DFT results

Task: estimate the r2SCAN result for Ta5NbN6 in Imm2.
Answer: electron-phonon interaction constant lambda 0.117 and electronic mean free path ℓ at 300 K 32.82 nm

Q: What does r2SCAN give for CoCuAl in I4mm?
A: The basal-plane resistivity scaling figure of merit (ρ0λ) is 12.22 10⁻¹⁶ Ω m² and the ρ0λ along c is 10.58 10⁻¹⁶ Ω m².

Task: estimate the HSE06 result for hexagonal Lu2CS in P63/mmc.
Answer: compression modulus 118 GPa

Task: estimate the HSE06 result for AuAg3 in I4/mmm (-1% biaxial strain in the (001) plane).
Answer: theoretical band gap 0.00 eV

Task: estimate the PET-MAD-S 1.6 (machine-learned potential) result for monoclinic MgSnZn2Te4 in C2/m.
Answer: lowest optical-branch frequency at the BZ center (negative for an imaginary mode) 16.58 1/cm

Task: estimate the TM result for tetragonal Co2FeAl in P4/mmm.
Answer: magnetization M 1.23 μB/atom
In the lab, Co2FeAl (L2_1 Heusler, partly disordered, Fm-3m) shows a saturation moment per atom of 1.323 μB (SQUID magnetometry).

Q: What does PBE0@PBE give for tetragonal ordered Hf0.5Zr0.5GeO4 in I-4?
A: The theoretical band gap is 6.85 eV.

Task: estimate the r2SCAN+rVV10 result for LaAuCuGa in R3m.
Answer: formation energy from the elements -0.52 eV atom⁻¹

Q: What does rev-vdW-DF2 give for trigonal CaZn2P2 in P-3m1?
A: The theoretical band gap is 0.89 eV.

Task: estimate the r2SCAN result for TiRe2Mo in Fm-3m.
Answer: average volume per atom 15.1 Å³ per atom

Q: What does SOGGA give for tetragonal NaCa2BiO in P4/mmm?
A: The average volume per atom is 21.3 Å³ per atom.

Q: What does PET-OMat-S (machine-learned potential) give for Mo3Al2Cu3 in P-4m2?
A: The formation energy from the elements is 0.06 eV atom⁻¹.

Q: What does PBEsol give for tetragonal ScPtPd2 in P4/mmm?
A: The elastic Debye temperature θD is 348.5 K.

Q: What does HSE06 give for M-type LuTaO4 in C2/c?
A: The theoretical band gap is 5.74 eV.

Task: estimate the PBEsol result for rhombohedral In3S in R-3m (remark: doubtful).
Answer: ħω_p,ab 5.988 eV

Task: estimate the MACE-MPA-0 (machine-learned potential) result for hexagonal ZrNbAlC in P63mc.
Answer: C44 91.02 GPa, VRH Poisson's ratio 0.257, longitudinal wave speed cL in a polycrystal 6.598 km s⁻¹, shear sound speed (polycrystalline) 3.773 km s⁻¹ and elastic Debye temperature θD 495.8 K